Formula	Space group	System	Theory	Calculated bandgap energy [eV]	lab value
In2Si2O7	C2/m, #12	-	revPBE	3.06	-
(010)-oriented Ge2SeTe surface	Cm, #8	film thickness 12.1 Å	HSE06@PBE	1.08	-
InVO4	I41/a	-	GGA-PBEsol	1.60	-
Mo2S3Se	Pm, #6	two-dimensional crystal, 2 ML	rev-vdW-DF2	1.07	Mo2S3Se (alloy, P63/mmc): optical gap = 1.79 eV (1 layer, photoluminescence)